We ran DFT (PBE) on VMoN2 (P-6m2) and found that its density of states within about 0.2 eV of the Fermi level is 0.490 states/eV per atom and its mean Fermi velocity is 4.116 10⁵ m/s.
We ran DFT (PBEsol) on Li6CoMnN4 (I222) (ε_biax = -0.75% in the (001) plane) (remark: doubtful) and found that its longest distance from Li to its first shell of neighbours is 2.451 Å and its strain normal to the (001) plane is 0.132 %.
When PtGeSeTe (P4/mmm) is calculated with PET-OMat-S (machine-learned potential), the lowest optical phonon at the zone centre (negative if imaginary) is -85.80 cm⁻¹.
When iridium diselenide (IrSe2) (P-3m1) (ε_biax = +2.4% in the (0001) plane) is calculated with PBE+D3(BJ), the lattice constant a is 3.767 Å, the lattice constant c is 4.882 Å, the density is 9.694 g/cm³, the mean distance to the nearest neighbour is 2.507 Å, the shortest distance from Ir to its first shell of neighbours is 2.507 Å and the longest distance from Ir to its first shell of neighbours is 2.507 Å.
When ordered Sn0.1Si0.4Ge0.5 (I-4) is calculated with rSCAN, the volume is 22.7 Å³/atom.
When α-diplatinum silicide (ε_biax = +3.6% in the (110) plane) is calculated with DFT (PBEsol), the volume is 16.1 Å³/atom. Measurements on unstrained Pt2Si (I4/mmm) find a volume of 15.49 Å³/atom (diffraction).
We ran DFT (PBEsol) on ordered Ta0.25Nb0.75As0.25P0.75 (Pmm2) (-1.5% [100] uniaxial strain) and found that its lattice constant a is 3.284 Å, its lattice constant b is 3.378 Å, its lattice constant c is 11.42 Å, its density is 8.225 g/cm³, its mean distance to the nearest neighbour is 2.521 Å and its shortest distance from Ta to its first shell of neighbours is 2.524 Å.
We ran DFT (PBEsol) on TaVN2 (P-6) (+0.75% [1-100] uniaxial strain) (remark: doubtful) and found that its density of states within about 0.4 eV of the Fermi level is 0.312 states/eV per atom.
When HfGe2SiO8 (C2) is calculated with DFT (PBEsol), the calculated band gap is 4.33 eV.
When ordered ZrS1.5Se0.5 (P3m1) is calculated with DFT-LDA, the volume is 21.8 Å³/atom.
We ran DFT (PBE) on MnFe6Pt (Cmmm) and found that its density of states within about 0.2 eV of the Fermi level is 0.990 states/eV per atom, its spin polarisation near the Fermi level is 15.93 % and its largest spin moment on one atom is 2.516 μB.
When Mo2TiNbN4 (Pmmm) is calculated with DFT (PBEsol), the formation energy is -0.94 eV/atom.